HISS gives LiYS₂(001) (space group I4₁/amd) (11.0 Å thick) an ionization energy of 5.8 eV.
HSE06 gives the (0001) surface of MgZrO3 (space group R-3) (9.4 Å film) an ionization energy of 6.7 eV.
r²SCAN predicts that Ti₄BiN₂S(112̄0) (space group P6̄m2) (6.4 Å thick) has a work function of 3.8 eV.
PBEsol+SOC gives cobalt incorporated on the nickel sublattice in CeNi₂Ge₂ (space group I4/mmm) (Co doping level: 25%) a density of states within about 0.4 eV of the Fermi level of 1.871 states/eV per atom, a net spin moment of the cell of 1.81 μB, a largest spin moment on one atom of 0.917 μB and a largest orbital moment on one atom, in size of 0.168 μB.
HSE06 gives the (10-10) surface of Sc3PtGa2Al3 (space group P-62m) (17.3 Å film) a work function of 3.8 eV.
PBEsol predicts that Ir12Sn3Ge (space group P-42m) (remark: doubtful: the cell and its end members may not have kept one structure) has an energy of mixing from Ir3Ge and Ir3Sn in the I4/mcm structure of 41.13 meV/atom.
HSE06 gives manganese incorporated on the silver sublattice (site 1 of 3) in Ag₆TaNbTe₈ (space group P4̄m2) (1 of 12 replaced) (remark: doubtful) a calculated widest gap near the Fermi level of 0.586 eV and a calculated gap between filled and empty levels of 0.586 eV.
PBEsol+DMFT predicts that the (0001) surface of CoNi2 (space group P-3m1) (12.0 Å film) has a largest lasting moment of a d shell in the paramagnet of 1.037 μB, a largest instantaneous moment of a d shell of 1.675 μB and a mass enhancement of the quasiparticles of 2.605.
PBEsol predicts that Fe₂PtNi(112̄0) (space group R3̄m) (6.5 Å thick) has a work function of 4.6 eV.
PBEsol predicts that Pd substituting for Pt in BaPt2 (space group Fd-3m) (1 in 16) has a density of states within about 0.4 eV of the Fermi level of 0.472 states/eV per atom.
PBEsol gives CaLaGeSn (space group C2) a volume of 28 Å³/atom.
r2SCAN+SOC predicts that CaZn₂GaSi(100) (space group I4̄m2) (6.0 Å thick) (remark: doubtful) has a density of states within about 0.2 eV of the Fermi level of 0.374 states/eV per atom.
HSE06 gives a neutral Ga vacancy (13-fold site) in IrGa2 (space group P-62m) (27-atom cell, Ga-rich) (remark: doubtful: it includes the strain energy of another functional's geometry) a defect formation energy of 1.3 eV.
r2SCAN+D3(BJ) predicts that a 2D sheet of Ti₂Sn₃S₆Se₄ (space group C2/m) (1-layer-thick film) has an ionization energy of 6.1 eV.
PBEsol predicts that BeAg₂GeTe₄ (space group Fmm2) has a volume of 28 Å³/atom.
HSE06 gives aluminum incorporated on the indium sublattice (site 1 of 2) in ScIn₄GaN₆ (space group P3) (1 of 12 replaced) a calculated widest gap near the Fermi level of 2.085 eV and a calculated gap between filled and empty levels of 2.085 eV.
In experiments on undoped BaCu3InS4 (Ama2), the band gap is 2.02 eV (UV-vis diffuse reflectance). HSE12 predicts that aluminum incorporated on the indium sublattice in BaCu₃InS₄ (space group Ama2) (1 of 4 replaced) has a calculated widest gap near the Fermi level of 2.637 eV and a calculated gap between filled and empty levels of 2.637 eV.
r²SCAN gives Ba₃Pt₇B₂ (space group C2/m) a lattice constant a of 9.873 Å, a lattice constant b of 5.708 Å and a lattice constant c of 8.549 Å.
TM predicts that the (11-20) surface of BaSrTe2 (space group R3m) (11.7 Å film) has an ionization energy of 4.2 eV.
BEEF-vdW predicts that a film with its surfaces parallel to the (100) planes of Pt₂Pd₂Sn (~9 Å thick ({100} of the parent tetragonal lattice), outermost Pd replaced by Co) has a density of states within about 0.2 eV of the Fermi level of 0.792 states/eV per atom, a spin polarisation near the Fermi level of -39.97 % and a largest spin moment on one atom of 1.965 μB.
PET-OMat-S (machine-learned potential) predicts that zinc incorporated on the cobalt sublattice (11-fold site) in MnCo₅Ge₃ (space group P6₃/mcm) (1 of 20 replaced) (remark: not the ground state) has a substitution energy of 0.9 eV.
PBEsol+DMFT predicts that the neutral selenium vacancy (next to 3 V) in PtV₂Se₆ (space group C2/m) (27-atom host supercell) has a largest lasting moment of a d shell in the paramagnet of 1.213 μB and a largest instantaneous moment of a d shell of 2.138 μB.
DD-RSH-CAM predicts that Mo substituting for Re in NiRe2O8 (space group P-3m1) (1 in 6) has a calculated widest gap near the Fermi level of 3.515 eV, a calculated gap between filled and empty levels of 2.921 eV, a net spin moment of the cell of 7 μB and a largest spin moment on one atom of 1.858 μB.
r2SCAN+D3(BJ)-ATM predicts that the neutral oxygen vacancy in Ruddlesden–Popper antiperovskite Li₇O₂Br₃ (24-atom host supercell, chemical potentials taken from the elemental phases) has a defect formation energy of 7.1 eV.
HISS predicts that Ti2GaN (space group R3m) has a calculated band gap of 0.0 eV.
PBEsol+DMFT gives In2Ti2O7 (space group C2/m) a largest lasting moment of a d shell in the paramagnet of 0.024 μB and a largest instantaneous moment of a d shell of 1.196 μB.
r²SCAN gives Ta₂Nb₆Co (space group Immm) a mean distance from Nb to its 14 nearest neighbours of 3.001 Å.
PBEsol predicts that the (101) surface of SrMnSb2 (space group P4/nmm) (12.2 Å film) (remark: not the ground state) has a net moment of 0.7 μB/atom.
DD-r2SCANH gives O substituting for F in RbAgPtF6 (space group P312) (16.7% O) (remark: doubtful) a calculated widest gap near the Fermi level of 5.578 eV.
PBEsol predicts that the (101) surface of TaPt (space group P4/mmm) (18.4 Å film) has a surface energy of 2.5 J/m2.
TPSS predicts that substitutional chlorine in 3R graphite (C) (Cl doping level: 3.12%) (remark: doubtful) has a net spin moment of the cell of 0.486 μB and a largest spin moment on one atom of 0.043 μB.
HSE06 gives Pb₃SnSe₄(110) (space group P4/mmm) (9.1 Å thick) an ionization energy of 4.4 eV.